First-principles data

## Cu3Au-type TiPt3, -3% uniaxial strain along [110]
r2SCAN results
calculated electronic band gap: 0.00 eV

## NaLi3PtO4 (space group Cm), Cm order with 58% unlike pairs
MS-PBEl results
DOS within ~0.4 eV of EF: 0.707 states/eV per atom

## BiAs2InSe2Te4 (space group Pm)
HSE06 results
calculated electronic band gap: 0.48 eV

## Ti2W3Ni (space group C2)
AM05 results
DOS within ~0.2 eV of EF: 0.931 states/eV per atom

## InGaAl8As4P6 (space group Pm), +1.5% biaxial strain in the (001) plane, other dimensions held
GW (G0W0 from PBEsol) results
calculated electronic band gap: 1.97 eV

## Mg3HgZn3S7 (space group R3m)
OFR2 results
remark: doubtful: it includes the strain energy of another functional's geometry
formation energy from the elements: -1.04 eV per atom

## TiPt3Ag2 (space group Cmmm)
PET-OMAD-S (machine-learned potential) results
formation energy from the elements: -0.43 eV per atom

## Al2Te3 (space group Imm2)
TASK results
calculated electronic band gap: 2.16 eV
measured: Al2Te3 (phase not stated): band gap 2.4 eV

## BaPt4O8 (space group R-3m)
SevenNet-l3i5 (machine-learned potential) results
B0: 63 GPa

## B1 ZnS, started as R-3m
r2SCAN results
remark: doubtful: the gap is so narrow that the bands may be crossed or inverted
calculated minimum direct band gap: 2.768 eV
measured: ZnS (F-43m): band gap 3.7 eV (295 K, optical transmission)

## Zr2TiS6 (space group P-31m), P-31m order with 33% unlike pairs
vdW-DF3-opt1 results
calculated electronic band gap: 0.45 eV

## ZrCo2NiSi5 (space group P3m1)
r2SCAN results
formation energy from the elements: -0.44 eV per atom

## CoPt3Al12 (space group P4/mmm), -2.25% biaxial strain in the (001) plane
PBEsol results
calculated electronic band gap: 0.00 eV

## Cr2FePtNi2 (space group P4mm)
MACE-MPA-0 (machine-learned potential) results
elastic stiffness constant C44: 136.3 GPa
Poisson's ratio (Hill): 0.275
polycrystalline P-wave velocity: 5.232 km/s
isotropic aggregate VS: 2.914 km/s
Debye temperature ΘD from the average sound velocity: 417.8 K

## Ni5GaP (space group P4/mmm), -0.8% biaxial strain in the (100) plane
r2SCAN results
DOS within ~0.2 eV of EF: 0.166 states/eV per atom
total energy per atom referenced to zero strain: 1.454 meV per atom
average in-plane stress (σxx + σyy)/2 (tensile > 0): -2.650 GPa

## TaCoNi2Al4 (space group P4/mmm)
HSE06 results
DOS within ~0.2 eV of EF: 0.207 states/eV per atom
spin polarisation near the Fermi level: -1.65 %
largest local magnetic moment (spin contribution): 1.776 μ_B